With PET-OMAD-S (machine-learned potential), we obtain for AgBO$_2$ in C2/c, #15 a mean atomic volume of 12.1 Å3/atom.
Calculations on Ca$_3$SiO in Pm-3m, #221 with HSE06 yield a mean atomic volume of 20.9 Å3/atom. Experimentally, Ca3SiO (Pnma) has a volume of 20.98 Å³/atom (diffraction).
With r2SCAN, we obtain for WNbCr$_2$C$_3$ in Cm, #8 (remark: doubtful) a mean atomic volume of 10.6 Å3/atom.
With MACE-MPA-0 (machine-learned potential), we obtain for Cu$_2$Ga$_2$SeTe$_3$ in Cm, #8 a mean atomic volume of 27.0 Å3/atom.